Computed values

[Stillinger-Weber (force field)] CdZn3S2Se2 in Pm (remark: without LO-TO splitting): highest zone-center phonon = 440 cm-1
[r2SCAN meta-GGA] Cu1 Na5 O4 in C2/m, #12 (remark: without LO-TO splitting): highest zone-center phonon = 531 cm-1
[GFN1-xTB (tight binding)] omega-phase Ti, uniaxial strain ∥ [0001]: -0.75% (remark: without LO-TO splitting): highest zone-center phonon = 279 cm-1
[HSE06+D3] Bi1 Br1 S1 in P21/m, #11, (100) in-plane biaxial strain of +0.8% (remark: without LO-TO splitting): highest zone-center phonon = 283 cm-1 [experimental value: Bi1 Br1 S1 (Pnma): highest zone-centre phonon = 287 cm⁻¹ (at room temperature, by Raman spectroscopy, on crystals)]
[HSE06 hybrid DFT] Cu2 Ga2 S1 Te3 in C2, #5, sheared by +5.4% between the [100] and [010] axes (remark: without LO-TO splitting): highest zone-center phonon = 319 cm-1
[r2SCAN meta-GGA] Sr2GaO4 in I4/mmm, on the lattice of Sr2AlO4 (remark: without LO-TO splitting): highest zone-center phonon = 716 cm-1
[GGA-PBEsol] CdRhNiIn in F-43m (remark: without LO-TO splitting): highest zone-center phonon = 194 cm-1
[HSE06 hybrid DFT] Nb1 Sb1 Si1 in P4/nmm, #129 (remark: without LO-TO splitting): highest zone-center phonon = 390 cm-1
[Stillinger-Weber (force field)] Hg4 S3 Se3 Zn2 in P3m1, #156, (0001) in-plane biaxial strain of -0.75% (remark: without LO-TO splitting): highest zone-center phonon = 420 cm-1
[r2SCAN+D3(BJ)] SnVS4 in P2/m (remark: without LO-TO splitting): highest zone-center phonon = 334 cm-1
[MACE-MPA-0 (machine-learned potential)] Hf3Sb2 in R-3m (remark: without LO-TO splitting): highest zone-center phonon = 152 cm-1
[r2SCAN meta-GGA] GeSi2 in Imma, -1% uniaxial strain along [010] (remark: without LO-TO splitting): highest zone-center phonon = 509 cm-1
[r2SCAN meta-GGA] Ag1 Cu1 Mg1 Se2 in P2/c, #13 (remark: without LO-TO splitting): highest zone-center phonon = 328 cm-1
[HSE12s] wolframite-type ScTaO4, (010) in-plane biaxial strain of +0.75% (remark: without LO-TO splitting): highest zone-center phonon = 851 cm-1
[r2SCAN meta-GGA] wurtzite MgTe in P63mc, #186 (remark: without LO-TO splitting): highest zone-center phonon = 266 cm-1
[r2SCAN meta-GGA] Al1 Cu1 in P6/mmm, #191, +2.4% strain along the [1-100] axis, no transverse cell relaxation (remark: without LO-TO splitting): highest zone-center phonon = 351 cm-1
[HSE06 hybrid DFT] AlSb in P63/mmc, +1% biaxial strain in the (0001) plane (remark: without LO-TO splitting): highest zone-center phonon = 304 cm-1 [experimental value: unstrained AlSb (F-43m): highest zone-centre phonon = 319 cm⁻¹ (infrared reststrahlen reflectivity)]
[PET-OMat-S (machine-learned potential)] Ru2 Si2 Zr1 in I4/mmm, #139 (remark: without LO-TO splitting): highest zone-center phonon = 476 cm-1
[GGA-PBEsol] Li3NbO4 in I-42m (remark: without LO-TO splitting): highest zone-center phonon = 805 cm-1
[HSE06 hybrid DFT] Cu1 In1 Ir1 Zr1 in F-43m, #216 (remark: without LO-TO splitting): highest zone-center phonon = 192 cm-1
[MACE-MPA-0 (machine-learned potential)] Sn1 Te5 Zn4 in Imm2, #44 (remark: without LO-TO splitting): highest zone-center phonon = 177 cm-1
[PET-OMAD-S (machine-learned potential)] Ba1 Cu1 Zn2 in R-3m, #166 (remark: without LO-TO splitting): highest zone-center phonon = 197 cm-1
[PET-OMat-S (machine-learned potential)] Au1 Br1 Rb2 in P4/mmm, #123 (remark: without LO-TO splitting): highest zone-center phonon = 98 cm-1
[GGA-PBEsol] Rh2CoSb in I4/mmm (remark: without LO-TO splitting): highest zone-center phonon = 234 cm-1
[GGA-PBEsol] Cu4 Mg1 Pt1 in F-43m, #216 (remark: without LO-TO splitting): highest zone-center phonon = 362 cm-1
[GGA-PBEsol] Ge5Si3 in Cm, +2% biaxial strain in the (010) plane, other dimensions held (remark: without LO-TO splitting): highest zone-center phonon = 387 cm-1
[PET-OMat-S (machine-learned potential)] Co5 Ti1 in Cmmm, #65, in the unit cell of TiIr5 (remark: without LO-TO splitting): highest zone-center phonon = 155 cm-1
[HSE06 hybrid DFT] In1 K1 O2 in P63/mmc, #194, (11-20) in-plane biaxial strain of -1% (remark: without LO-TO splitting): highest zone-center phonon = 528 cm-1
[MACE-MPA-0 (machine-learned potential)] Pd2 Pt1 Sn1 in P4/mmm, #123, (001) in-plane biaxial strain of -1.5% (remark: without LO-TO splitting): highest zone-center phonon = 193 cm-1
[HSE06 hybrid DFT] F2 Na1 O2 in C2/m, #12 (remark: without LO-TO splitting): highest zone-center phonon = 1823 cm-1
[GGA-PBEsol] Rh1 Sn1 Ta1 in F-43m, #216 (remark: without LO-TO splitting): highest zone-center phonon = 225 cm-1
[r2SCAN meta-GGA] Cd1 Cl6 K1 Sb1 in P312, #149, (0001) in-plane biaxial strain of -3% (remark: without LO-TO splitting): highest zone-center phonon = 253 cm-1